Calculated properties

LuAgPF (space group R3m) was studied in PBE+D3(BJ), where its volume per atom equals 16.4 Å3/atom.
cubic SrTiO3 (space group Pm-3m) (-3.6% biaxial strain in the (110) plane) was studied in rigid-ion Morse (force field), where its volume per atom equals 11.5 Å3/atom. When unstrained SrTiO3 (Pm-3m) is measured, the volume is 11.91 Å³/atom (diffraction).
Within DFT (PBE), ordered InP0.5Sb0.5 (space group R3m) (at 6 GPa) is found to have a volume per atom of 28.1 Å3/atom.
Within PET-MAD-S 1.6 (machine-learned potential), Sn2Ge3Te5 (space group Cm) is found to have a volume per atom of 30.0 Å3/atom.
PdTe2 (space group Pa-3) was studied in optB88-vdW, where its volume per atom equals 25.1 Å3/atom. Experimentally, PdTe2 (P-3m1) has a volume of 23.90 Å³/atom (113 K, diffraction).
Within PET-OMAD-S (machine-learned potential), Sc5Al2P7 (space group C2/m) (+2% biaxial strain in the (010) plane) is found to have a volume per atom of 18.2 Å3/atom.
Within DFT (PBEsol), Pd2CuAl (space group P-6m2) (at 4 GPa) is found to have a volume per atom of 13.5 Å3/atom.
HfVO4 (space group I41md) was studied in SevenNet-0 (machine-learned potential), where its volume per atom equals 11.6 Å3/atom.
Within SCAN, BaPbHf2O6 (space group Pmm2) (+1.6% uniaxial strain along [001]) is found to have a volume per atom of 14.3 Å3/atom.
Cd3Tl (space group R-3m) was studied in LAK, where its volume per atom equals 28.2 Å3/atom.
ordered HgS0.5Se0.5 (space group P3m1) was studied in revTPSS, where its volume per atom equals 28.3 Å3/atom.
Within GFN1-xTB (tight binding), Ga6PN5 (space group P31m) (+1% biaxial strain in the (0001) plane) is found to have a volume per atom of 14.6 Å3/atom.
Hf3Si4Ge7 (space group Cm) was studied in PET-OMat-S (machine-learned potential), where its volume per atom equals 19.3 Å3/atom.
Within MACE-MPA-0+D3(BJ) (machine-learned potential), MgLu2O4 (space group I4/mmm) (at 6 GPa) is found to have a volume per atom of 10.8 Å3/atom.
Within MACE-MPA-0 (machine-learned potential), Ti2MoCN2 (space group P-3m1) (+1.6% uniaxial strain along [1-100]) is found to have a volume per atom of 10.1 Å3/atom.
CsPbIClBr (space group Pmmm) was studied in DFT (PBE), where its volume per atom equals 44.5 Å3/atom.
Within DFT (r2SCAN), ordered Ge0.25Si0.75 (space group P2_1/m) (at 1.5 GPa) is found to have a volume per atom of 20.5 Å3/atom.
Within PET-OMat-S (machine-learned potential), cubic BaZrO3 (space group Pm-3m) (+0.75% uniaxial strain along [001]) is found to have a volume per atom of 15.3 Å3/atom. Measurements on unstrained BaZrO3 (Pm-3m) find a volume of 14.73 Å³/atom (diffraction).
Sn4S2TeSe (space group Pm) was studied in rVV10, where its volume per atom equals 29.1 Å3/atom.
SnSi5 (space group P3m1) (-2.4% biaxial strain in the (0001) plane) was studied in GFN1-xTB (tight binding), where its volume per atom equals 22.7 Å3/atom.
SnZnO2 (space group Pm) was studied in PET-OMat-S+D3(BJ) (machine-learned potential), where its volume per atom equals 14.9 Å3/atom.
TlSe-type In0.5Ga0.5Se (-1.5% biaxial strain in the (100) plane) was studied in DFT (LDA), where its volume per atom equals 23.4 Å3/atom.
NaAgO (space group I4/mmm) was studied in DFT (PBEsol), where its volume per atom equals 16.9 Å3/atom. When NaAgO (I4/mmm) is measured, the volume is 17.43 Å³/atom (diffraction).
CaLa2TiO6 (space group P2_1/c) was studied in DFT (PBE), where its volume per atom equals 13.9 Å3/atom.